Compound & Space group & Case & Functional & Remark & Result & expt. \\
\hline
Lu-Pd-Sn compound LuPdSn & P31m & neutral Pd vacancy defect (Vac_Pd) (next to 3 Lu and 6 Sn), supercell of 27 atoms & r2SCAN & - & density of states within about 0.4 eV of the Fermi energy 0.390 states/eV per atom & - \\
MgGa2 & I4/mmm & In substituting for Mg, 1 in 9 & r²SCAN-L & - & density of states within about 0.4 eV of the Fermi energy 0.395 states/eV per atom & - \\
Ag-Cu-In compound Ag2Cu2In & R-3m & - & PET-OMat-S (machine-learned potential) & - & formation energy per atom 0.15 eV/atom & - \\
TiRhPdCu & Pmmm & neutral Pd-on-Ti antisite, 32-atom cell, from the pure elements & HSE06 & doubtful: it includes the strain energy of another functional's geometry & ΔEf 2.29 eV & - \\
Ga2SiO & Fdd2 & - & PBEsol & - & volume per atom 16.5 A^3/atom & - \\
La-Pd-Au compound La2Pd2Au3 & C2/m & (001) surface plane, 6.7 Å thick layer & PBEsol & doubtful & density of states within about 0.2 eV of the Fermi energy 0.813 states/eV per atom & - \\
Ti-Ta-Mo-Al compound Ti2TaMoAl8 & Pmm2 & Fe substituting for Al (Fe_Al) (site 3 of 8), substituted fraction x = 1/16 & HSE06 & doubtful: it includes the strain energy of another functional's geometry & substitution energy E_sub 0.29 eV & - \\
Sc6Sn2O (scandium tin oxide) & P-3m1 & - & HSE06 & - & density of states within about 0.2 eV of the Fermi energy 0.828 states/eV per atom & - \\
lanthanum cobalt oxyphosphide(100) & P4/nmm & 3.9 Å thick layer & PBEsol & - & work function φ 4.00 eV & - \\
Mg14InBi & P-6m2 & - & r2SCAN & - & density of states within about 0.4 eV of the Fermi energy 0.386 states/eV per atom & - \\
Sr3Mg2Cu2As4 (strontium magnesium copper arsenide) & P-3m1 & - & HSE06 & - & theoretical widest band gap in the vicinity of the Fermi level 1.094 eV; theoretical gap between the highest occupied and lowest unoccupied levels 1.094 eV & - \\
Pd-Ag compound PdAg3 & P6_3/mmc & (0001) surface plane, 11.6 Å thick layer & r2SCAN & doubtful & density of states within about 0.2 eV of the Fermi energy 0.278 states/eV per atom & - \\
ScSCl & Pmmn & sheet, 1 layer & HSE06+D3 & - & energy of cleavage 0.18 J/m2 & - \\
Ca-Mg-In compound CaMgIn & Pnma & (100) surface plane, 7.7 Å thick layer & PET-OMat-S (machine-learned potential) & - & specific surface energy 0.68 J/m2 & - \\
Ba-Sr-Ca-Zn compound Ba3Sr5Ca2Zn2 & Imm2 & - & HSE06 & - & density of states within about 0.4 eV of the Fermi energy 0.972 states/eV per atom; E_mix (ref. Ba4CaZn and Sr4CaZn, both P4/mmm) -5.561 meV atom⁻¹ & - \\
Co3Si2Ge & P-3m1 & - & HSE12 & - & total magnetic moment per atom 0.48 Bohr magnetons per atom & - \\
pentaniobium trisilicide & I4/mcm & Au substituting for Nb (Au_Nb) (11-fold site), 5% Au doping & r2SCAN & - & cell length a 6.596 Å; c 11.88 Å; mean dopant-site bond length (CN = 11) 2.910 Å; volumetric strain based on volume per atom 0.283 % & - \\
U-Ni-Sn compound UNi4Sn & F-43m & neutral Ni-on-Sn antisite (Ni_Sn), pure-element reservoirs, 24-atom supercell & LDA & doubtful: it includes the strain energy of another functional's geometry & ΔEf -1.02 eV & - \\
NbIrCo4 & F-43m & - & LDA & - & density of states within about 0.4 eV of the Fermi energy 1.498 states/eV per atom; spin polarisation in the vicinity of the Fermi level -42.70 %; largest atomic spin magnetic moment 1.194 μ_B & - \\
Ba2NiSbO6 & Fm-3m & - & LDA & - & density of states within about 0.4 eV of the Fermi energy 0.371 states/eV per atom & - \\
BeCuS2 (beryllium copper sulfide) & P-4m2 & - & RPA@r²SCAN & doubtful: the cell and its end members may not have kept one structure & E_mix (ref. BeS and CuS, both F-43m) 59.88 meV atom⁻¹ & - \\
Ti3V3C5N & P4/mmm & O substituting for C (O_C) (site 3 of 3), substituted fraction x = 1/20 & r²SCAN+D3(BJ)-ATM & doubtful: it includes the strain energy of another functional's geometry & substitution energy E_sub -4.30 eV & - \\
TaSe2 & Cmce & sheet, 2 layers & r²SCAN+D3(BJ) & - & theoretical band gap 0.00 eV & bulk TaSe2 (P63/mmc): band gap 0 eV (a metal, no gap) \\
Mn-Fe-Ni compound MnFe2Ni3 & Amm2 & (010) surface plane, 6.9 Å thick layer & HISS & - & total magnetic moment per atom 2.13 Bohr magnetons per atom & - \\